Calculated properties

γ-TiCu (P4/nmm)
functional: EAM (force field)
ΔE relative to P-6m2: -21.31 meV per atom

CoPtCu2 (Pmmm)
functional: MS2
net magnetization: 0.58 Bohr magnetons per atom

In2TeSe, 2D sheet, both in-plane lattice constants changed by -1%
functional: DFT (PBE)
lowest ω_opt(Γ) (< 0 if imaginary): 36.15 cm^-1

Zn5Se2Te3 (R3m), +1% biaxial strain in the (10-10) plane
functional: DFT (PBE)
direction-averaged hole mass m_h (harmonic mean): 0.181 m0
strain energy per atom: 1.361 meV per atom
average in-plane stress (σ_xx + σ_yy)/2 (tensile > 0): 0.875 GPa

GaAl2AsSb2 (Imm2), at 1.5 gigapascals
functional: DFT (PBEsol)
lowest ω_opt(Γ) (< 0 if imaginary): 57.74 cm^-1

lanthanum scandate (P3m1)
functional: r2SCAN meta-GGA
V/N: 13.9 Å^3/atom
expt.: LaScO3 (Pnma): volume 13.31 Å³/atom (diffraction)

Al5InN4As2 (Cm), uniaxial [001] strain of +2.4%, laterally clamped
functional: DFT (PBEsol)
calculated band gap: 0.00 eV

Fe4N (P-43m)
functional: DFT-LDA
V/N: 9.6 Å^3/atom
expt.: volume 10.89 Å³/atom (diffraction)